Calculated properties

Q: What does SevenNet-0 (machine-learned potential) give for RhCo in P-3m1 (+0.5% uniaxial strain along [11-20])?
A: The energy relative to the unstrained cell is 0.175 meV/atom and the uniaxial stress, positive in tension is 0.881 GPa.

Task: estimate the RPBE result for Mn$_2$OS in P$\bar{4}$m2.
Answer: largest spin moment on one atom 3.987 μB

Q: What does PBEsol give for Ruddlesden-Popper Sr2TiO4 in I4/mmm (+1.5% biaxial strain in the (100) plane, other dimensions held)?
A: The lowest optical phonon at the zone centre (negative if imaginary) is 67.80 cm⁻¹.

In the lab, BaHBr (P4/nmm) shows a volume of 25.30 Å³/atom (diffraction).
Q: What does vdW-DF-cx give for barium hydride bromide in P4/nmm?
A: The volume is 24.4 Å³/atom.

Q: What does PBEsol give for Zr$_2$ThO$_6$ in C2/m?
A: The volume is 14.4 Å³/atom.

Q: What does r²SCAN give for AgCuAu2Sn2 in Immm (+1.5% uniaxial strain along [001])?
A: The calculated band gap is 0.00 eV.

Q: What does r2SCAN+D3(BJ) give for AlB$_3$N$_4$ in P$\bar{6}$m2 (at 6 GPa)?
A: The change in volume is -11.51 %.

Q: What does r²SCAN give for magnesium metatitanate in C2/m (+3% biaxial strain in the (001) plane)?
A: The hole mass (harmonic mean over directions) is 2.943 m_e, the energy relative to the unstrained cell is 14.42 meV/atom and the mean in-plane stress, positive in tension is 6.754 GPa.